DFT results

Within LMBJ, orthorhombic SnSrO3 (#74) (+2% biaxial strain in the (100) plane, other dimensions held) (remark: doubtful) is found to have a hole conductivity effective mass (directional harmonic mean) of 1.944 m_0. Within r2SCAN meta-GGA, zinc-blende MgSe (F-43m) (+2.25% shear strain between [001] and [110]) is found to have a calculated minimum direct band gap of 3.259 eV. Experimentally, unstrained MgSe (zinc blende, F-43m) has a band gap of 4.05 eV (300 K). Within PBEsol+DMFT, trigonal VTi2SSe5 (#156) (+4.5% shear strain between [11-20] and [1-100]) is found to have a calculated band gap of 0.00 eV. Within rev-vdW-DF2, orthorhombic SnCdS (#63) (at 1 GPa) is found to have a mean atomic volume of 24.1 Å3/atom. orthorhombic Zr2Te (#63) was studied in r2SCAN meta-GGA, where its lattice parameter a equals 3.736 Å, its b-axis lattice constant equals 14.59 Å, its cell parameter along the c axis equals 4.928 Å, its ρ equals 7.667 g/cm³, its average distance from each atom to its closest neighbor equals 3.023 Å and its minimum first-shell coordination distance d_min of Zr equals 2.997 Å. Within GGA-PBEsol, orthorhombic Sn8IrNi (#21) is found to have a heat of formation of -0.21 eV per atom. rhombohedral ScNaTe2 (#166) (on the lattice of NaLuTe2) was studied in GGA-PBEsol, where its average distance from each atom to its closest neighbor equals 3.029 Å and its Sc-site bond length averaged over the 6 nearest neighbours equals 2.953 Å. orthorhombic BiCa2NaO5 (#71) was studied in MACE-MPA-0 (machine-learned potential), where its wavenumber of the lowest-lying optical phonon at the Brillouin zone centre (negative if imaginary) equals -97.69 cm-1. Within r2SCAN meta-GGA, TlTiSe2 (C2/c) is found to have a Tl-site bond length averaged over the 8 nearest neighbours of 3.588 Å. CrNb2AlC3 (R3m) was studied in GGA-PBEsol, where its near-Fermi-level density of states (DOS, window half-width ≈ 0.2 eV) equals 0.423 states/eV per atom. Within optB88-vdW, L10 RhV (-1% uniaxial strain along [100]) is found to have a mean atomic volume of 13.6 Å3/atom. When unstrained RhV (P4/mmm) is measured, the volume is 13.58 Å³/atom (diffraction). tetragonal TiMgNa2S4 (#121) was studied in r2SCAN meta-GGA, where its C13 equals 13.63 GPa, its C33 equals 121.1 GPa, its C44 equals 4.37 GPa and its polycrystalline Poisson's ratio ν (Hill average) equals 0.362. TiV2Fe (Immm) was studied in r2SCAN meta-GGA, where its mean atomic volume equals 13.0 Å3/atom. monoclinic CdAlAg10 (#12) (-2.25% biaxial strain in the (010) plane) was studied in GGA-PBEsol, where its near-Fermi-level density of states (DOS, window half-width ≈ 0.4 eV) equals 0.275 states/eV per atom and its direction-averaged in-plane stress σip (positive for tension) equals -3.618 GPa. trigonal Mg2PbSnSe2Te2 (#156) (-3% biaxial strain in the (0001) plane, other dimensions held) was studied in GGA-PBEsol, where its me* equals 0.37 m_0. Within GGA-PBEsol, orthorhombic PbSi4 (#44) (on the lattice of SnSi4) is found to have an isotropic shear modulus μ (Hill approximation) of 43.41 GPa, a Hill Young's modulus EH of 110.6 GPa, a polycrystalline Poisson's ratio ν (Hill average) of 0.274, a longitudinal wave velocity of the polycrystalline aggregate of 5.436 km s⁻¹, a transverse wave speed cT in a polycrystalline solid of 3.035 km s⁻¹ and a θD from the mean sound velocity of 356.2 K.